Compound & Theory & Calculated E$_g$ [eV] & lab value \\
\hline
4H-gallium selenide & DD-r2SCANH with spin-orbit coupling & 2.2 & GaSe (P63mc): band gap 2.3 eV (film, 3 layers, 77 K, scanning tunnelling spectroscopy) \\